Computed values

## cubic barium zirconate (space group Pm-3m), +1.6% [111] uniaxial strain, lateral dimensions fixed
HSEsol results
computed band gap: 4.58 eV
observed: unstrained BaZrO3 (cubic perovskite, Pm-3m): band gap = 5.3 eV

## CrVO4-type vanadium(III) phosphate
SevenNet-0 (machine-learned potential) results
remark: not the ground state
volume: 11.3 Å³ per atom
observed: volume = 10.65 Å³/atom (diffraction)